DFT results

## IrBaSiO6 (#149), +1% uniaxial strain along [11-20]
DFT (PBEsol) results
remark: doubtful; without LO-TO splitting
highest optical phonon frequency at Γ: 734 cm^-1

## hexagonal diamond Si (#194), +1% biaxial strain in the (11-20) plane
r2SCAN meta-GGA results
remark: without LO-TO splitting
highest optical phonon frequency at Γ: 508 cm^-1
lab value: unstrained Si (4-layer polytype, P63/mmc): highest zone-centre phonon 516 cm⁻¹ (powder, Raman at room temperature)

## Nb3C2 (P4/mbm)
MACE-MPA-0 (machine-learned potential) results
remark: without LO-TO splitting
highest optical phonon frequency at Γ: 564 cm^-1

## GeSi3 (#10)
PET-OMat-S (machine-learned potential) results
remark: without LO-TO splitting
highest optical phonon frequency at Γ: 489 cm^-1
lab value: Si0.75Ge0.25 (diamond-type random alloy, Fd-3m): highest zone-centre phonon 502 cm⁻¹ (film, 300 K, Raman scattering)

## ZrRhPtAu (Pmmm)
r2SCAN meta-GGA results
remark: without LO-TO splitting
highest optical phonon frequency at Γ: 189 cm^-1

## half-Heusler NbIrGe (F-43m)
PBE0+SOC results
remark: without LO-TO splitting
highest optical phonon frequency at Γ: 226 cm^-1

## CrB (Pnma)
SevenNet-0 (machine-learned potential) results
remark: without LO-TO splitting
highest optical phonon frequency at Γ: 602 cm^-1

## SnPb3Se3Te (#160), -2% biaxial strain in the (0001) plane
DFT (PBEsol) results
remark: without LO-TO splitting
highest optical phonon frequency at Γ: 155 cm^-1

## InTi8 (#139)
r2SCAN meta-GGA results
remark: without LO-TO splitting
highest optical phonon frequency at Γ: 270 cm^-1

## GaAgI4 (#82)
r2SCAN meta-GGA results
remark: without LO-TO splitting
highest optical phonon frequency at Γ: 213 cm^-1

## In5Hf (#65)
PET-MAD-S 1.6 (machine-learned potential) results
remark: without LO-TO splitting
highest optical phonon frequency at Γ: 155 cm^-1

## CuHfGe (#186), on the lattice of HfCuSn
HSE06 hybrid DFT results
remark: without LO-TO splitting
highest optical phonon frequency at Γ: 170 cm^-1

## PtCuCaSi2 (#119)
HSEsol results
remark: without LO-TO splitting
highest optical phonon frequency at Γ: 416 cm^-1

## Ge5SnS4Se2 (P-3m1)
DFT (PBEsol) results
remark: without LO-TO splitting
highest optical phonon frequency at Γ: 245 cm^-1

## HgMgS2 (#115)
DFT (PBEsol) results
remark: without LO-TO splitting
highest optical phonon frequency at Γ: 346 cm^-1

## CuIrHf (#63)
r2SCAN meta-GGA results
remark: without LO-TO splitting
highest optical phonon frequency at Γ: 232 cm^-1

## WNb3Ta2 (#166)
HSE06 hybrid DFT results
remark: without LO-TO splitting
highest optical phonon frequency at Γ: 363 cm^-1

## Co3SrBaO5 (#38)
DFT (PBEsol) results
remark: without LO-TO splitting
highest optical phonon frequency at Γ: 713 cm^-1

## Al3GaSb2Bi2 (#42), -2% uniaxial strain along [010]
PET-OMat-S (machine-learned potential) results
remark: without LO-TO splitting
highest optical phonon frequency at Γ: 309 cm^-1

## NbPO5 (#129)
DFT (PBEsol) results
remark: without LO-TO splitting
highest optical phonon frequency at Γ: 1153 cm^-1

## Zr3Mo (Immm)
HSE06 hybrid DFT results
remark: without LO-TO splitting
highest optical phonon frequency at Γ: 206 cm^-1

## La2NiP2 (I4/mmm)
r2SCAN meta-GGA results
remark: without LO-TO splitting
highest optical phonon frequency at Γ: 414 cm^-1

## Ba2YPdO6 (Fm-3m)
DFT (PBEsol) results
remark: without LO-TO splitting
highest optical phonon frequency at Γ: 720 cm^-1

## YLa2Mg (#99), -0.8% biaxial strain in the (001) plane
MACE-MPA-0 (machine-learned potential) results
remark: without LO-TO splitting
highest optical phonon frequency at Γ: 195 cm^-1

## Sn3S5Se (#157), -0.75% biaxial strain in the (0001) plane
rVV10 results
remark: without LO-TO splitting
highest optical phonon frequency at Γ: 309 cm^-1

## Sn2TaSe4Te2 (C2/m), +1% biaxial strain in the (001) plane, other dimensions held
r2SCAN+D3(BJ) results
remark: without LO-TO splitting
highest optical phonon frequency at Γ: 215 cm^-1

## B2 AlPd (#221)
HISS results
remark: without LO-TO splitting
highest optical phonon frequency at Γ: 233 cm^-1

## ZnMgS2 (#166)
DFT (PBEsol) results
remark: without LO-TO splitting
highest optical phonon frequency at Γ: 468 cm^-1

## TiO2 (#33), on the lattice of GeO2
r2SCAN meta-GGA results
remark: without LO-TO splitting
highest optical phonon frequency at Γ: 920 cm^-1
lab value: unstrained TiO2 (rutile, P42/mnm): highest zone-centre phonon 826 cm⁻¹ (Raman)

## Ge3Si3C2 (#25), at 1.5 GPa
GFN1-xTB (tight binding) results
remark: without LO-TO splitting
highest optical phonon frequency at Γ: 521 cm^-1

## Li2CaI4 (C2/m)
DFT (PBEsol) results
remark: without LO-TO splitting
highest optical phonon frequency at Γ: 316 cm^-1

## AgCu5 (Cmmm)
PET-OMat-S (machine-learned potential) results
remark: without LO-TO splitting
highest optical phonon frequency at Γ: 223 cm^-1